Crystal; Symmetry; measured; Theory; Remark; Result
Sn (tin); No. 194; "Sn (I41/amd): shear modulus 17.2 GPa; Sn (β, I41/amd): Young's modulus 50 GPa"; PET-OMAD-S (machine-learned potential); -; "Voigt–Reuss–Hill shear modulus 17.32 GPa; VRH Young's modulus 45.61 GPa; C11 65.72 GPa; C12 31.08 GPa; C13 27.05 GPa; C33 70.61 GPa"
WMoO₆; No. 123; -; PET-OMAD-S (machine-learned potential); -; "Voigt–Reuss–Hill shear modulus 119.4 GPa; VRH Young's modulus 304.1 GPa; C11 377.6 GPa; C12 250.0 GPa; C13 43.51 GPa; C33 586.5 GPa"
In2AlN3; P3m1; -; PBEsol; -; "Voigt–Reuss–Hill shear modulus 64.12 GPa; VRH Young's modulus 168.6 GPa; C11 250.2 GPa; C12 101.6 GPa; C13 88.29 GPa"
La₂O₃ (lanthanum oxide); No. 115; -; r²SCAN; -; "Voigt–Reuss–Hill shear modulus 37.41 GPa; VRH Young's modulus 99.38 GPa; C11 166.4 GPa; C12 76.40 GPa; C13 55.22 GPa"
MnCoPd₂; No. 47; -; MACE-MPA-0 (machine-learned potential); -; "Voigt–Reuss–Hill shear modulus 70.48 GPa; VRH Young's modulus 183.7 GPa; max. Γ phonon freq. (computed cell) 236.9 cm-1"
FeYAsS; P4/nmm; -; SevenNet-l3i5 (machine-learned potential); doubtful: it relaxed to a cell whose proportions differ from the given one's by over 8%; "Voigt–Reuss–Hill shear modulus 28.94 GPa; VRH Young's modulus 77.24 GPa; C11 115.8 GPa; C12 45.77 GPa; C13 60.09 GPa; C33 147.5 GPa"
CdP₄ (cadmium tetraphosphide); No. 14; -; r²SCAN; -; "Voigt–Reuss–Hill shear modulus 32.40 GPa; VRH Young's modulus 83.19 GPa; ν (Hill average) 0.284; v_L (polycrystal) 5.320 km s⁻¹; transverse elastic wave velocity in the polycrystal 2.923 km s⁻¹"
TiBiFe2O6; R3; -; PET-OMat-S (machine-learned potential); -; "Voigt–Reuss–Hill shear modulus 36.74 GPa; VRH Young's modulus 101.3 GPa; C11 238.9 GPa; C12 130.9 GPa; C13 94.77 GPa; C33 166.4 GPa"
SnC₃; No. 115; -; PBE; -; "Voigt–Reuss–Hill shear modulus 125.6 GPa; VRH Young's modulus 310.8 GPa; C11 386.3 GPa; C12 46.75 GPa; C13 115.0 GPa"
NiMnV2O7; C2; -; SevenNet-l3i5 (machine-learned potential); -; "Voigt–Reuss–Hill shear modulus 33.47 GPa; VRH Young's modulus 90.94 GPa"
cubic lithium bismuthide; -; -; PW91; -; "Voigt–Reuss–Hill shear modulus 23.43 GPa; VRH Young's modulus 55.37 GPa; C11 41.74 GPa; C12 22.63 GPa; C44 42.03 GPa"
Sn₂CS; No. 194; -; PET-OMAD-S (machine-learned potential); -; "Voigt–Reuss–Hill shear modulus 50.67 GPa; VRH Young's modulus 128.3 GPa; C11 147.5 GPa; C12 55.65 GPa; C13 53.95 GPa; C33 209.8 GPa"
BaSrTiSnO6; I-4; -; SevenNet-l3i5 (machine-learned potential); -; "Voigt–Reuss–Hill shear modulus 80.45 GPa; VRH Young's modulus 205.0 GPa; C11 264.7 GPa; C12 76.70 GPa; C13 104.2 GPa; C33 260.6 GPa"
TaB₂ (tantalum diboride); No. 194; TaB2 (P6/mmm): shear modulus 228 GPa (powder), Young's modulus 478 GPa (ceramic, 298 K, extrapolated to zero porosity); MACE-MPA-0 (machine-learned potential); -; "Voigt–Reuss–Hill shear modulus 236.4 GPa; VRH Young's modulus 575.0 GPa; C11 607.0 GPa; C12 149.4 GPa; C13 200.1 GPa; C33 753.1 GPa"
HfSi₂CGe₂; No. 44; -; PET-OMat-S (machine-learned potential); -; "Voigt–Reuss–Hill shear modulus 31.19 GPa; VRH Young's modulus 84.15 GPa"
Li₄ZrS₃O; No. 36; -; SevenNet-l3i5 (machine-learned potential); -; "Voigt–Reuss–Hill shear modulus 16.53 GPa; VRH Young's modulus 43.57 GPa; ν (Hill average) 0.318; v_L (polycrystal) 5.106 km s⁻¹; transverse elastic wave velocity in the polycrystal 2.639 km s⁻¹; Debye characteristic temperature from elastic data 335.8 K"